Compound, Symmetry, Case, Theory, Remark, Result, measured
orthorhombic PW, -, -, PBEsol, -, atomic volume 14.3 A^3/atom, volume = 14.39 Å³/atom (diffraction)
double perovskite Ba2LuO6Ta, -, -, HSE06, -, calculated E_g^dir 5.071 eV, -
orthorhombic FeMn2Ru, Pmm2, at 4 gigapascals, OFR2, -, D(E) averaged from about 0.2 eV below to about 0.2 eV above E_F 1.118 states/eV per atom; mean Fermi velocity ⟨v_F⟩ 3.288 10⁵ m/s, -
tetragonal Ag2Al2La, I4/mmm, at 3 gigapascals, r2SCAN, without LO-TO splitting, highest Γ-point phonon frequency 357 cm⁻¹, -
cubic CdNSc3, Pm-3m, -, AM05, without LO-TO splitting, highest Γ-point phonon frequency 436 cm⁻¹, -
In2PSb, C2/m, -, HSE06, without LO-TO splitting, highest Γ-point phonon frequency 180 cm⁻¹, -
monoclinic Cu2MgSeSiTe3, Cm, -, PBEsol, -, softest optical mode frequency at q = 0 (negative if unstable) 44.65 cm⁻¹, -
rhombohedral Ac2H4S, R-3m, -, HSE06, -, calculated bandgap energy 3.54 eV, -
TaNb2Rh3, P4/mmm, -, SG4, -, heat of formation -0.44 eV per atom, -
tetragonal Sc2Ta3Zn, P4/mmm, -, LDA, -, heat of formation 0.13 eV per atom, -
RbSbTe2, R-3m, -, PET-OMat-S (machine-learned potential), -, bulk modulus K 25 GPa, -
Cd2Mg2SeS3, C2, -, HISS, -, effective mass of electrons 0.23 m₀, -
tetragonal CdIn2N4Sn, I-42m, -, PBEsol, -, bulk modulus K 133 GPa, -
trigonal AuSbSn, P3m1, at 1.5 gigapascals, PET-MAD-S 1.6 (machine-learned potential), doubtful: it relaxed to a cell whose proportions differ from the given one's by over 8%; without LO-TO splitting, highest Γ-point phonon frequency 143 cm⁻¹, -
orthorhombic Ba3BiBrCaTe2, Immm, -, PBEsol, -, bulk modulus K 30 GPa, -
tetragonal Al3Rh4Ti, P4/mmm, -, PET-OMat-S (machine-learned potential), -, atomic volume 13.9 A^3/atom, -